Simulation summary

crystal & space group & case & observed & method & remark & ΔH$_f$ [eV atom⁻¹] \\
\hline
LaRuMnSi2 & F222 & - & - & MACE-MPA-0 (machine-learned potential) & - & -0.72 \\
IrGa & P63/mmc & - & IrGa (Pm-3m): formation enthalpy -86.6 kJ/mol, or -0.449 eV per atom (give or take 0.019, by direct synthesis calorimetry) & RPA@r2SCAN & - & -0.17 \\
Ag$_2$CdSnSe$_4$ (silver cadmium tin selenide) & Aem2 & - & Ag2CdSnSe4 (orthorhombic, Cmc21): formation enthalpy -300.8 kJ/mol (298 K, EMF) & HSE06 & doubtful: it includes the strain energy of another functional's geometry & -0.36 \\
intermetallic Ni$_8$AuCuSn$_2$ & P3m1 & - & - & r2SCAN & doubtful: it includes the strain energy of another functional's geometry & -0.01 \\
KAgCl$_3$ (potassium silver chloride) & R$\bar{3}$c & starting from the R$\bar{3}$c structure & - & SCAN+rVV10 & - & -1.30 \\
intermetallic CePt & Cmcm & - & formation enthalpy -207.6 kJ/mol (298 K, high temperature calorimetry) & PET-OMat-S (machine-learned potential) & - & -1.08 \\
Ni4IrPdGe2 & P-4m2 & - & - & mBEEF & doubtful: it includes the strain energy of another functional's geometry & -0.25 \\
C9H4BrN3S2 & P21/c & - & - & rVV10 & - & 0.04 \\
Nb$_2$Cr$_2$CN$_2$ & Imm2 & - & - & HSE06 & - & -0.54 \\
NaRhF6 & R-3 & - & - & PBEsol & - & -1.80 \\
MnCoSi$_2$ (manganese cobalt silicide) & P2$_1$ & - & - & SOGGA & doubtful: it includes the strain energy of another functional's geometry & -0.71 \\
PbCa$_2$NP & P4/mmm & - & - & PBEsol & - & -0.58 \\
beryllium silver lead telluride BeAg₂PbTe₄ & Ama2, #40 & - & - & r2SCAN & - & -0.15 \\
HfTa$_2$VS$_8$ (hafnium tantalum vanadium sulfide) & P2/m & - & - & r2SCAN+rVV10 & doubtful: it includes the strain energy of another functional's geometry & -1.38 \\
Rb$_2$FeBr$_5$ (rubidium iron bromide) & I4mm & - & - & HSE06 & not the ground state; doubtful: it includes the strain energy of another functional's geometry & -1.42 \\
C$_{12}$H$_{24}$As$_2$Te$_2$ & P$\bar{1}$ & - & - & r2SCAN+D4 & doubtful: it includes the strain energy of another functional's geometry & -0.04 \\
CaCu2SiTe3S & Pc & - & - & PBEsol & - & -0.50 \\
gallium niobate (GaNbO$_4$) & Pnc2 & - & - & MS2 & - & -2.36 \\
zinc metagermanate (ZnGeO$_3$) & R$\bar{3}$c & - & - & PBEsol & - & -1.60 \\
Ba4SrTe5 & R-3m & - & - & PET-MAD-S 1.6 (machine-learned potential) & - & -2.15 \\
Ti2Co2Cu2GaAl & P-4m2 & - & - & PBEsol & - & -0.40 \\
Pb$_3$Cd$_2$S$_5$ (lead cadmium sulfide) & I4/mmm & - & - & PBEsol+SOC & doubtful: it includes the strain energy of another functional's geometry & -0.46 \\
Ca$_2$PtNi$_3$P$_4$ (calcium platinum nickel phosphide) & P$\bar{4}$m2 & - & - & BEEF-vdW & doubtful: it includes the strain energy of another functional's geometry & -0.76 \\
Sr4BaS5 & I4/m & - & - & PET-MAD-S 1.6 (machine-learned potential) & - & -2.49 \\